{"compound": "AlBPSb", "space_group": "R3m", "method": "PBE", "volume per atom [Å³/atom]": 19.8}
{"compound": "nickel platinum germanide Ni₄PtGe₃", "space_group": "Pm", "method": "PET-OMat-S (machine-learned potential)", "bulk modulus [GPa]": 139}
{"compound": "kesterite copper zinc tin sulfide", "experiment": "formation enthalpy = -467.6 kJ/mol, or -0.6058 eV/atom", "method": "PET-OMat-S (machine-learned potential)", "E_form [eV per atom]": -0.47}
{"compound": "AuHO", "space_group": "Aem2", "system": "-1.6% biaxial strain in the (100) plane", "method": "r²SCAN+D3(BJ)", "electron band mass [m_e]": 0.68}
{"compound": "AlB₇N₈", "space_group": "Cmm2", "system": "under uniaxial strain of -1% in the [001] direction", "method": "GFN1-xTB (tight binding)", "elastic strain energy [meV/atom]": 1.852, "tension-positive uniaxial stress [GPa]": -5.821}
{"compound": "SnSiGe₂", "space_group": "Cm", "system": "under uniaxial strain of +1% in the [100] direction", "method": "GFN1-xTB (tight binding)", "elastic strain energy [meV/atom]": 0.687, "tension-positive uniaxial stress [GPa]": 0.867}
{"compound": "L10 NiFe", "system": "-2.4% equibiaxial strain in (001)", "experiment": "unstrained Fe0.5Ni0.5 (alloy, Fm-3m): ordered moment = 2.6 μB (for Fe, neutron diffraction and magnetometry)", "method": "PBEsol", "DOS within ~0.2 eV of E_F [states/eV per atom]": 0.665, "mean Fermi speed [10⁵ m/s]": 4.495, "spin polarisation near the Fermi level [%]": -20.87, "largest local magnetic moment (spin contribution) [μ_B]": 2.435, "elastic strain energy [meV/atom]": 13.22, "average in-plane stress (tensile positive) [GPa]": -7.879}
{"compound": "GeTiO₃", "system": "free-standing 2D crystal", "method": "PBEsol+U", "remark": "doubtful", "theoretical bandgap energy [eV]": 1.92}
{"compound": "Li2MnF6", "space_group": "P42/mnm", "method": "r2SCAN", "net spin moment [μB/atom]": 0.33}
{"compound": "L10 NiCu", "method": "PBE", "remark": "doubtful", "DOS within ~0.2 eV of E_F [states/eV per atom]": 1.138}
{"compound": "K₂Li₂AsBr", "space_group": "R3m", "method": "PBE", "E_form [eV per atom]": -0.75}
{"compound": "CsGaS₂-mC16", "space_group": "C2/c", "system": "under uniaxial strain of -1% in the [010] direction", "method": "PBE", "longest S bond length in the first coordination shell [Å]": 2.327, "⟨ε_⊥⟩ [%]": 0.273}
{"compound": "Li₂ClBr", "space_group": "P3m1", "method": "r2SCAN", "remark": "without LO-TO splitting", "highest optical phonon frequency at Γ [1/cm]": 371}
{"compound": "CdHgSe2", "space_group": "R3m", "method": "PBE+D3(BJ)", "remark": "doubtful: it includes the strain energy of another functional's geometry", "E_form [eV per atom]": -0.34}
{"compound": "WNb intermetallic", "space_group": "Pm-3m", "system": "pressurized to 8 GPa", "method": "PBE", "volume per atom [Å³/atom]": 16.5}
{"compound": "vanadium niobium oxide VNbO₄", "space_group": "P-4m2", "system": "pressurized to 6 GPa", "method": "SCAN", "net spin moment [μB/atom]": 0.33}
{"compound": "L12 Pt₃Fe", "space_group": "Pm-3m", "experiment": "ordered moment = 3.3 μB (Cu3Au type, for Fe, 0 K, saturation moment)", "method": "r2SCAN", "remark": "not the ground state", "DOS within ~0.2 eV of E_F [states/eV per atom]": 0.741, "mean Fermi speed [10⁵ m/s]": 4.270, "spin polarisation near the Fermi level [%]": -23.90, "largest local magnetic moment (spin contribution) [μ_B]": 3.511}
{"compound": "rock-salt indium(III) phosphide", "method": "RPBE", "DOS within ~0.2 eV of E_F [states/eV per atom]": 0.564, "mean Fermi speed [10⁵ m/s]": 6.877, "energy difference ΔE with respect to the zincblende phase [meV/atom]": 290.1}
{"compound": "GeSi₅", "space_group": "P3m1", "method": "HSE06@PBE", "theoretical bandgap energy [eV]": 1.13}
{"compound": "Sn₂TeS", "space_group": "P4/mmm", "method": "PBEsol", "bulk modulus [GPa]": 53}
{"compound": "4H-Cu", "space_group": "P63/mmc", "experiment": "Cu (Fm-3m): volume = 11.50 Å³/atom (diffraction)", "method": "EAM (force field)", "volume per atom [Å³/atom]": 11.9}
{"compound": "Zr₂CN", "space_group": "P4/mmm", "system": "+1.5% equibiaxial strain in (100)", "method": "PBEsol", "remark": "without LO-TO splitting", "highest optical phonon frequency at Γ [1/cm]": 517}
{"compound": "NiAs-type molybdenum mononitride", "system": "+2.25% equibiaxial strain in (10-10)", "method": "PBE", "DOS within ~0.2 eV of E_F [states/eV per atom]": 0.526, "mean Fermi speed [10⁵ m/s]": 6.385, "elastic strain energy [meV/atom]": 21.97, "average in-plane stress (tensile positive) [GPa]": 15.33}
{"compound": "CuAu-ordered InGaSb2", "space_group": "P-4m2", "system": "+2% uniaxial strain along [110]", "method": "PET-OMat-S (machine-learned potential)", "volume per atom [Å³/atom]": 33.5}
{"compound": "Cd₄Te₃Se", "space_group": "R3m", "method": "PBEsol", "DOS within ~0.2 eV of E_F [states/eV per atom]": 0.401}
{"compound": "BaSrTi₂O₆ (BST50)", "space_group": "P4/mmm", "system": "in the unit cell of BaSrHf₂O₆", "method": "PBEsol", "remark": "doubtful", "hole effective mass (harmonic mean over directions) [m_e]": 1.274}
{"compound": "wurtzite aluminum nitride", "space_group": "P6₃mc", "system": "in the unit cell of GaN", "experiment": "unstrained AlN (2H, P63mc): band gap = 6.2 eV (direct)", "method": "PBE0", "theoretical smallest valence-to-conduction band gap at the same k-point [eV]": 5.799}
{"compound": "TiSSe", "system": "free-standing 2D crystal, in-plane ε_xx = ε_yy = +3%", "method": "LDA", "elastic strain energy [meV/atom]": 13.35, "avg. in-plane σ_2D (tension > 0) [N/m]": 2.291}
{"compound": "zinc gallium aluminum oxide ZnGaAlO₄", "space_group": "Imma", "system": "+4.5% equibiaxial strain in (100)", "method": "PBEsol", "volume per atom [Å³/atom]": 10.6}
{"compound": "Ga₅NP₂As₂", "space_group": "R3m", "method": "PBEsol", "E_form [eV per atom]": -0.22}
{"compound": "magnesium zinc oxide Mg₃Zn₄O₇", "space_group": "R3m", "system": "ordered R3m structure with 14% unlike-atom pairs", "method": "SevenNet-l3i5 (machine-learned potential)", "E_form [eV per atom]": -1.93}
{"compound": "Ga₃As₂P", "space_group": "I-4m2", "method": "PET-OMAD-S+D3(BJ) (machine-learned potential)", "VRH shear modulus G [GPa]": 38.87, "isotropic Young's modulus in the Voigt–Reuss–Hill (VRH) scheme [GPa]": 99.33, "elastic stiffness c11 [GPa]": 136.8, "elastic stiffness c12 [GPa]": 30.25, "elastic stiffness c13 [GPa]": 57.21, "elastic stiffness c33 [GPa]": 107.6}